formula & space group & case & theory & computed lowest direct bandgap [eV] & observed \\
\hline
AsIn6P5 & C222, no. 21 & - & PBEsol & 0.386 & - \\
AlO3Y & Imma, no. 74 & ε_[001] = +1.5%, uniaxial & AM05 & 4.255 & - \\
N8SiTi5 & F-43m, no. 216 & same cell size and shape as Ge5SiN8 & PBE & 0.386 & - \\
Ga4TeSeS2 & P3m1 & +1.6% biaxial strain in the (0001) plane & r2SCAN+rVV10 & 0.774 & - \\
MoS4W & P-6m2, no. 187 & - & LDA+SOC & 1.343 & Mo0.5W0.5S2 (alloy, 2H, P63/mmc): smallest direct gap 1.94 eV (80 K, reflectance spectroscopy) \\
ScPb2TaO6 & Pmm2 & - & PBEsol & 2.620 & - \\
PbFe2SnO6 & R3 & +4.5% shear strain between [1-100] and [11-20] & PBE & 0.451 & - \\
B1 PbSe & - & - & r2SCAN & 0.650 & smallest direct gap 0.29 eV (rocksalt, 300 K) \\
BiS3Sb & - & atomically thin sheet & rev-vdW-DF2 & 1.336 & - \\
KNaO6Ta2 & P4/mmm, no. 123 & - & PBE0@PBE & 4.794 & - \\
AlB2N3 & Fmm2 & - & GW (G0W0@PBE) & 5.122 & - \\
Cl6Cs2Pd & Fm-3m, no. 225 & - & HSEsol & 2.603 & - \\
InAlP2 & P-4m2 & - & HSE06@PBE & 2.336 & Al0.5In0.5P (alloy, F-43m): smallest direct gap 2.61 eV (film, 6e+17 carriers per cm³, p-type cladding layer in laser structure, photoreflectance) \\
InGa3Al3N7 & Cm & - & PBE & 1.862 & - \\
YLuAl2O6 & P-3m1 & -0.8% biaxial strain in the (0001) plane & PBE & 3.979 & - \\
Ca2MgO6Zn3 & R3, no. 146 & ε_biax = -1% in the (0001) plane & HSE06@PBE & 3.376 & - \\
I3Sb & P-31m, no. 162 & - & GLLB-SC & 2.756 & I3Sb (R-3): band gap 2.3 eV \\
CdO6Ti2Zn & R3, no. 146 & ε_biax = -0.5% in the (0001) plane & PBEsol & 3.137 & - \\
Ga4SSe3 & R3m, no. 160 & +1.6% equibiaxial strain in (0001), other strain components zero & PBE+D3(BJ) & 0.653 & - \\
CaCl6Mg2 & C2/m, no. 12 & - & PBE+D3(BJ) & 5.103 & - \\
K3NbO8 & I-42m & +1% biaxial strain in the (110) plane & optB88-vdW & 2.899 & - \\
AlBN2 & P3m1 & -4.5% biaxial strain in the (0001) plane & HSE06@PBE & 5.669 & - \\
GaLaO4Sr & I4mm, no. 107 & - & LDA & 3.469 & - \\
MgIn2Se4 & - & sheet & HSE06@PBE & 1.668 & - \\